compound & space group & method & result & observed \\
\hline
orthorhombic La-Pt-Cu-Al compound La2PtCuAl4 & Amm2, no. 38 & SevenNet-l3i5 (machine-learned potential) & Hill-averaged shear modulus GH 22.31 GPa; isotropic Young's modulus in the Voigt–Reuss–Hill (VRH) scheme 60.90 GPa; Poisson's ratio (Voigt–Reuss–Hill average) 0.365; polycrystalline longitudinal sound velocity 4.056 km/s; polycrystalline shear wave velocity 1.872 km/s; ΘD (elastic) 227.6 K & - \\
orthorhombic FeCo2B4 (iron cobalt boride) & Immm, no. 71 & PET-OMat-S (machine-learned potential) & Hill-averaged shear modulus GH 126.0 GPa; isotropic Young's modulus in the Voigt–Reuss–Hill (VRH) scheme 329.1 GPa; Poisson's ratio (Voigt–Reuss–Hill average) 0.306; polycrystalline longitudinal sound velocity 8.166 km/s; polycrystalline shear wave velocity 4.317 km/s; ΘD (elastic) 730.4 K & - \\
triclinic Au2C3S3 & P-1, no. 2 & PET-OMAD-S (machine-learned potential) & Hill-averaged shear modulus GH 13.19 GPa; isotropic Young's modulus in the Voigt–Reuss–Hill (VRH) scheme 33.24 GPa; Poisson's ratio (Voigt–Reuss–Hill average) 0.261; polycrystalline longitudinal sound velocity 2.566 km/s; polycrystalline shear wave velocity 1.460 km/s; ΘD (elastic) 185.6 K & - \\
rhombohedral Pt-Cu compound PtCu6 & R-3, no. 148 & GFN1-xTB (tight binding) & Hill-averaged shear modulus GH 19.67 GPa; isotropic Young's modulus in the Voigt–Reuss–Hill (VRH) scheme 54.86 GPa; C11 119.7 GPa; C12 73.33 GPa; C13 67.35 GPa; C33 121.7 GPa & - \\
monoclinic Ti-Ni-Al compound TiNiAl6 & C2, no. 5 & MEAM (force field) & Hill-averaged shear modulus GH 42.95 GPa; isotropic Young's modulus in the Voigt–Reuss–Hill (VRH) scheme 115.1 GPa; maximum zone-centre vibrational frequency of the computational cell 395.4 1/cm; Poisson's ratio (Voigt–Reuss–Hill average) 0.340; polycrystalline longitudinal sound velocity 6.956 km/s; polycrystalline shear wave velocity 3.425 km/s & - \\
monoclinic ordered Mg0.5Hg0.5S & C2/c, no. 15 & MACE-MPA-0+D3(BJ) (machine-learned potential) & Hill-averaged shear modulus GH 19.85 GPa; isotropic Young's modulus in the Voigt–Reuss–Hill (VRH) scheme 51.33 GPa; Poisson's ratio (Voigt–Reuss–Hill average) 0.293; polycrystalline longitudinal sound velocity 3.465 km/s; polycrystalline shear wave velocity 1.874 km/s; ΘD (elastic) 224.9 K & - \\
orthorhombic ScSeCl & Pmmn, no. 59 & optPBE-vdW & Hill-averaged shear modulus GH 17.19 GPa; isotropic Young's modulus in the Voigt–Reuss–Hill (VRH) scheme 43.01 GPa; Poisson's ratio (Voigt–Reuss–Hill average) 0.251 & - \\
rhombohedral Pd-Tl compound Pd4Tl3 & R-3, no. 148 & PET-OMAD-S (machine-learned potential) & Hill-averaged shear modulus GH 26.31 GPa; isotropic Young's modulus in the Voigt–Reuss–Hill (VRH) scheme 73.38 GPa; C11 158.7 GPa; C12 110.7 GPa; C13 77.00 GPa; C33 196.3 GPa & - \\
orthorhombic Pd-Au-Cu-Sn compound Pd6AuCu2Sn3 & Pmmm, no. 47 & SevenNet-0 (machine-learned potential) & Hill-averaged shear modulus GH 21.64 GPa; isotropic Young's modulus in the Voigt–Reuss–Hill (VRH) scheme 61.56 GPa; Poisson's ratio (Voigt–Reuss–Hill average) 0.422; polycrystalline longitudinal sound velocity 3.799 km/s; polycrystalline shear wave velocity 1.392 km/s; ΘD (elastic) 185.4 K & - \\
rhombohedral Fe-Rh-Pd compound Fe2Rh2Pd3 & R3m, no. 160 & MACE-MPA-0 (machine-learned potential) & Hill-averaged shear modulus GH 76.66 GPa; isotropic Young's modulus in the Voigt–Reuss–Hill (VRH) scheme 200.8 GPa; C11 298.1 GPa; C12 118.6 GPa; C13 108.5 GPa; C33 315.4 GPa & - \\
cubic PbO (lead oxide) & Fm-3m, no. 225 & DFT-LDA & Hill-averaged shear modulus GH 41.54 GPa; isotropic Young's modulus in the Voigt–Reuss–Hill (VRH) scheme 110.7 GPa; C11 201.3 GPa; C12 64.66 GPa; C44 29.43 GPa; Poisson's ratio (Voigt–Reuss–Hill average) 0.333 & - \\
tetragonal MgSnSb2 (magnesium tin antimonide) & I-42d, no. 122 & DFT (PBEsol) & Hill-averaged shear modulus GH 15.74 GPa; isotropic Young's modulus in the Voigt–Reuss–Hill (VRH) scheme 41.67 GPa; C11 52.88 GPa; C12 32.50 GPa; C13 32.59 GPa & - \\
hexagonal Zr6SiP2 & P-62m, no. 189 & PET-OMAD-S (machine-learned potential) & Hill-averaged shear modulus GH 65.38 GPa; isotropic Young's modulus in the Voigt–Reuss–Hill (VRH) scheme 167.6 GPa; C11 214.9 GPa; C12 91.30 GPa; C13 89.68 GPa; C33 183.9 GPa & - \\
tetragonal MnFeIr2Co2In2 & P-4m2, no. 115 & PET-OMat-S (machine-learned potential) & Hill-averaged shear modulus GH 49.22 GPa; isotropic Young's modulus in the Voigt–Reuss–Hill (VRH) scheme 134.1 GPa; C11 253.7 GPa; C12 85.81 GPa; C13 147.4 GPa; C33 191.6 GPa & - \\
monoclinic Fe-Co-Ni compound FeCo3Ni3 & Cm, no. 8 & EAM (force field) & Hill-averaged shear modulus GH 66.79 GPa; isotropic Young's modulus in the Voigt–Reuss–Hill (VRH) scheme 177.2 GPa; Poisson's ratio (Voigt–Reuss–Hill average) 0.326; polycrystalline longitudinal sound velocity 5.442 km/s; polycrystalline shear wave velocity 2.763 km/s; ΘD (elastic) 413.5 K & - \\
rhombohedral SrCaNI & R3m, no. 160 & DFT (PBEsol) & Hill-averaged shear modulus GH 30.76 GPa; isotropic Young's modulus in the Voigt–Reuss–Hill (VRH) scheme 76.79 GPa; ΔE relative to R-3m -0.30 meV atom⁻¹; Poisson's ratio (Voigt–Reuss–Hill average) 0.248; polycrystalline longitudinal sound velocity 4.452 km/s & - \\
orthorhombic Cu2MnSnS4 (copper manganese tin sulfide) & Aem2, no. 39 & SevenNet-l3i5 (machine-learned potential) & Hill-averaged shear modulus GH 15.30 GPa; isotropic Young's modulus in the Voigt–Reuss–Hill (VRH) scheme 42.54 GPa; Poisson's ratio (Voigt–Reuss–Hill average) 0.390; polycrystalline longitudinal sound velocity 4.424 km/s; polycrystalline shear wave velocity 1.881 km/s; ΘD (elastic) 231.0 K & - \\
orthorhombic YbI2 (ytterbium iodide) & Pnma, no. 62 & r2SCAN meta-GGA & Hill-averaged shear modulus GH 10.22 GPa; isotropic Young's modulus in the Voigt–Reuss–Hill (VRH) scheme 25.95 GPa; Poisson's ratio (Voigt–Reuss–Hill average) 0.270; polycrystalline longitudinal sound velocity 2.298 km/s; polycrystalline shear wave velocity 1.290 km/s & - \\
orthorhombic AlSb (aluminum antimonide) & Cmcm, no. 63 & PET-OMat-S (machine-learned potential) & Hill-averaged shear modulus GH 10.91 GPa; isotropic Young's modulus in the Voigt–Reuss–Hill (VRH) scheme 29.79 GPa; ΔE relative to Pa-3 63.00 meV atom⁻¹; Poisson's ratio (Voigt–Reuss–Hill average) 0.366; polycrystalline longitudinal sound velocity 3.207 km/s; polycrystalline shear wave velocity 1.476 km/s & AlSb (F-43m): shear modulus = 31.9 GPa, Young's modulus = 83 GPa (polycrystal, 298 K), longitudinal speed of sound = 4.91 km/s, transverse speed of sound = 2.84 km/s; AlSb (zincblende, F-43m): Poisson's ratio = 0.33 \\
rhombohedral Ta-Mo compound Ta2Mo5 & R-3m, no. 166 & PET-OMat-S (machine-learned potential) & Hill-averaged shear modulus GH 97.12 GPa; isotropic Young's modulus in the Voigt–Reuss–Hill (VRH) scheme 256.4 GPa; C11 359.7 GPa; C12 170.2 GPa; C13 183.2 GPa; C33 342.9 GPa & - \\
tetragonal Mg2Co2Ge (magnesium cobalt germanide) & P4/mbm, no. 127 & SevenNet-l3i5 (machine-learned potential) & Hill-averaged shear modulus GH 26.73 GPa; isotropic Young's modulus in the Voigt–Reuss–Hill (VRH) scheme 73.13 GPa; C11 142.1 GPa; C12 106.7 GPa; C13 54.53 GPa; C33 128.5 GPa & - \\
orthorhombic ordered Cs0.5Rb1.5PCl5 & Pmm2, no. 25 & DFT (PBEsol) & Hill-averaged shear modulus GH 6.63 GPa; isotropic Young's modulus in the Voigt–Reuss–Hill (VRH) scheme 16.76 GPa; Poisson's ratio (Voigt–Reuss–Hill average) 0.263; polycrystalline longitudinal sound velocity 2.740 km/s; polycrystalline shear wave velocity 1.553 km/s & - \\
orthorhombic RbAu2As (rubidium gold arsenide) & Cmcm, no. 63 & PET-MAD-S 1.6+D3(BJ) (machine-learned potential) & Hill-averaged shear modulus GH 8.72 GPa; isotropic Young's modulus in the Voigt–Reuss–Hill (VRH) scheme 23.50 GPa; Poisson's ratio (Voigt–Reuss–Hill average) 0.348; polycrystalline longitudinal sound velocity 2.199 km/s; polycrystalline shear wave velocity 1.063 km/s; ΘD (elastic) 114.7 K & - \\
Cu6GaSb & Pmm2 & PET-OMat-S (machine-learned potential) & Hill-averaged shear modulus GH 35.64 GPa; isotropic Young's modulus in the Voigt–Reuss–Hill (VRH) scheme 96.06 GPa; Poisson's ratio (Voigt–Reuss–Hill average) 0.347; polycrystalline longitudinal sound velocity 4.191 km/s; polycrystalline shear wave velocity 2.026 km/s; ΘD (elastic) 283.4 K & - \\